Calculated properties

compound & symmetry & case & method & E_form [eV/atom] & experiment \\
\hline
CrFe2 & P-3m1 & - & r²SCAN & 0.19 & - \\
Mg2TiSnO6 & R3 & - & r²SCAN & -2.75 & - \\
Y4Ir5 & P63/mmc & - & r²SCAN & -0.68 & - \\
Ba6CaNi2O18W3 & P-3m1 & - & r²SCAN+U & -2.76 & - \\
magnesium platinum zinc boride (MgPt3ZnB) & P213 & - & r²SCAN & -0.56 & - \\
aluminum chromium oxide (Al6CrO12) & R-3 & - & r²SCAN+rVV10 & -2.84 & - \\
Pm2Y2O5Se & P-3m1 & - & r²SCAN & -3.55 & - \\
Cs-Pt compound Cs3Pt & P63/mcm & - & r²SCAN+D3 & 0.04 & - \\
Cd2F9H6N3Zn4 & Cmc21 & - & HSE & -1.50 & - \\
TmIr & Pm-3m & no spin & r²SCAN & -1.03 & - \\
barium magnesium oxide (Ba2MgO3) & Immm & - & r²SCAN & -2.65 & - \\
calcium vanadium oxide (CaV4O9) & P4/n & - & HSE & -2.77 & - \\
NiV2O6 & Pmma & - & HSE & -2.19 & - \\
γ-CMo & P-6m2 & - & r²SCAN & -0.16 & formation enthalpy = -8.4 kJ/mol (simple hexagonal, 298 K) \\
wurtzstannite Cu2S4SnZn & - & - & HSE & -0.58 & Cu2S4SnZn (I-4): formation enthalpy = -467.6 kJ/mol \\
Li-Au compound Li3Au4 & R-3 & - & r²SCAN & -0.48 & - \\
Ti3Hg4B4 & P-3m1 & - & r²SCAN+rVV10 & -0.61 & - \\
strontium zirconium oxide (Sr2Zr3O8) & C2/m & - & r²SCAN & -3.57 & - \\
N3Nb2Sb2Ti2 & P-3m1 & - & r²SCAN & -1.10 & - \\
Ba-Ca-La-Ga compound Ba2CaLa5Ga12 & R-3m & - & r²SCAN+rVV10 & -0.70 & - \\
strontium zinc nitride (SrZn2N2) & Pnma & - & HSE & -0.24 & - \\
BaCaGaSbO6 & R3 & - & r²SCAN+rVV10 & -2.48 & - \\
B2F12Hg3 & P63 & - & HSE06+D3 & -2.20 & - \\
AgTaS3 & Cmcm & - & r²SCAN+rVV10 & -0.81 & - \\
yttrium aluminum nitride (Y2AlN) & Cmcm & - & r²SCAN & -1.13 & - \\
Ti2Co5Al3 & R-3m & - & r²SCAN & -0.58 & - \\
inverse perovskite Ba3OSi & - & - & r²SCAN & -1.40 & - \\
chalcopyrite InGaP2 & I-42d & - & r²SCAN & -0.43 & - \\
RbSn2As2 & C2/m & - & r²SCAN+rVV10 & -0.36 & - \\
Mg2InN & P63/mmc & - & r²SCAN+rVV10 & -0.59 & - \\
rubidium niobium telluride (RbNbTe2) & P63/mmc & - & r²SCAN & -0.76 & - \\
Ca2GeSe4 & Pnma & - & r²SCAN+rVV10 & -1.45 & - \\